Computed values

Measurements on KCd4P3 (R-3m) find a volume of 24.20 Å³/atom (200 K, diffraction). With HSE06 hybrid DFT, we obtain for KCd$_4$P$_3$ [#166] a V/N of 24.8 A^3/atom.